Computed values

hcp Mg (space group P6₃/mmc, no. 194) by DFT (PBEsol) → N(E) within ~0.2 eV of EF 0.427 states/eV per atom, GH 20.31 GPa, Young's modulus (Voigt–Reuss–Hill average) 51.71 GPa, elastic modulus C11 65.52 GPa, elastic modulus C12 26.44 GPa, elastic modulus C13 21.76 GPa [observed: shear modulus 17.3 GPa (A3, 298 K), Young's modulus 44.8 GPa (298 K), C11 59.7 GPa (experimental value quoted from the AIP Handbook), C12 25.9 GPa (hcp, single crystal, 298 K, adiabatic), C13 22 GPa (hexagonal, single crystal)]
cubic Laves phase LaNi₂ by DFT-LDA → νH 0.370, polycrystalline longitudinal sound velocity 4.386 km s⁻¹, polycrystalline transverse sound velocity 1.992 km s⁻¹, elastic-constant Debye temperature TD 269.4 K
C1 N1 Na1 O1 (space group R3m, no. 160), +1.5% (0001) biaxial strain by DFT (PBEsol) → lowest zone-centre optic mode frequency (negative when imaginary) 113.6 cm^-1
ordered Ta₀.₅Nb₀.₅W (space group F4̄3m, no. 216) by PBE+SOC → E_f 0.0 eV per atom
CuAu-ordered Ga₀.₅Al₀.₅N (space group P4̄m2, no. 115), +1.6% (001) biaxial strain by DFT (PBEsol) → polycrystalline longitudinal sound velocity 8.406 km s⁻¹, polycrystalline transverse sound velocity 4.852 km s⁻¹, elastic-constant Debye temperature TD 719.7 K
Na1 Pd1 (space group Fd3̄m, no. 227) by DFT (PBE) → ⟨vF⟩ 4.602 10⁵ m/s
Al3 Pt2 (space group P3̄m1, no. 164), ε_biax = +3% in the (0001) plane, all other strains zero by vdW-DF-C09 → N(E) within ~0.2 eV of EF 0.189 states/eV per atom, elastic strain energy 30.83 meV atom⁻¹, ⟨σ∥⟩ (tension positive) 9.388 GPa
rock salt SnTe by DFT (PBEsol) → polycrystalline longitudinal sound velocity 3.685 km s⁻¹, polycrystalline transverse sound velocity 2.186 km s⁻¹, elastic-constant Debye temperature TD 229.6 K [observed: longitudinal speed of sound 3.23 km/s (298 K), transverse speed of sound 1750 m/s (ultrasonic pulse echo), Debye temperature 132 K (cubic)]
ordered PbTe₀.₇₅S₀.₂₅ (space group Pm3̄m, no. 221) by B3LYP (remark: doubtful: it includes the strain energy of another functional's geometry) → ΔE_mix vs. Fm3̄m PbTe and Fm3̄m PbS 62.49 meV atom⁻¹
CsNa3Cl4 (space group Pm-3m) by r2SCAN+D3(BJ) (remark: doubtful: it includes the strain energy of another functional's geometry) → E_f -2.0 eV per atom
NiAl2 (space group P-3m1) by MEAM (force field) → lowest zone-centre optic mode frequency (negative when imaginary) 205.2 cm^-1
W (space group Im3̄m, no. 229) by DFT (PBEsol) → K0 326 GPa [observed: bulk modulus 311 GPa (bcc, single crystal, 300 K, adiabatic)]
Al1 Mg1 (space group Fd3̄m, no. 227) by DFT (PBEsol) (remark: without LO-TO splitting) → top zone-centre optical mode 267 cm^-1
tetragonal PbTiO₃ (space group P4mm, no. 99), -1.6% (001) biaxial strain by PET-MAD-S 1.6 (machine-learned potential) → elastic strain energy 2.238 meV atom⁻¹, ⟨σ∥⟩ (tension positive) -1.721 GPa
Be2 Mg1 N2 (space group P3̄m1, no. 164), +0.5% uniaxial deformation along [0001] by PET-MAD-S 1.6 (machine-learned potential) → V/N 8 Å3/atom [observed: unstrained Be2 Mg1 N2 (P-3m1): volume 7.70 Å³/atom (diffraction)]
zinc blende BP, under 10 GPa pressure by GW (G₀W₀@PBE) → calculated minimum direct band gap 4.421 eV [observed: BP (F-43m): smallest direct gap 4.25 eV (film, photo- and electroreflectance)]